We ran HSE06@PBE on In2GaP3 in P3m1, No. 156 (+2% biaxial strain in the (0001) plane) (remark: doubtful: a single step from semilocal orbitals may not be sound here) and found that its calculated electronic band gap is 0.8 eV. We ran PET-MAD-S 1.6 (machine-learned potential) on Pt2In3Al in Cmmm, No. 65 (-4.5% biaxial strain in the (001) plane, other dimensions held) and found that its strain energy is 64.36 meV/atom and its mean in-plane stress σ_∥ (positive = tensile) is -12.69 GPa. When A-type Y2O3 is calculated with PBE, the volume per atom is 14 A^3/atom. As measured, Y2O3 (Ia-3) has a volume of 15.07 Å³/atom (298 K, diffraction). When a sheet of Hf2ZrSe6 (-1.5% biaxial strain in its plane) is calculated with PBEsol, the ionization energy is 5.3 eV. We ran PBEsol on PtNi5 in Cmmm, No. 65 (no spin) (remark: doubtful: the average over energy may be far from the value at the Fermi level itself, and can even change the other way) and found that its DOS near E_F (about ±0.4 eV) is 2.057 states/eV per atom. When ZnSe in P63/mmc is calculated with PET-OMat-S (machine-learned potential) (remark: doubtful: it includes the strain energy of another functional's geometry), the formation energy from the elements is -0.4 eV per atom. In experiments on ZnSe (F-43m), the formation enthalpy is -39.9 kcal/mol. When Co4HfZrSi4 in Cmmm, No. 65 (at 5 GPa) is calculated with PBE, the DOS near E_F (about ±0.2 eV) is 0.508 states/eV per atom. When A15 Cr3Ge (-1% biaxial strain in the (001) plane) is calculated with PBE, the crystallographic density D_x is 7.988 g/cm^3, the mean nearest-neighbor separation is 2.343 Å, the shortest bond length from Cr to its first coordination sphere is 2.264 Å, the longest Cr–neighbour distance in the first coordination sphere is 2.812 Å and the ε_zz (z normal to the (001) plane) is 0.618 %. As measured, unstrained Cr3Ge (cubic, Pm-3n) has a density of 7.28 g/cm³.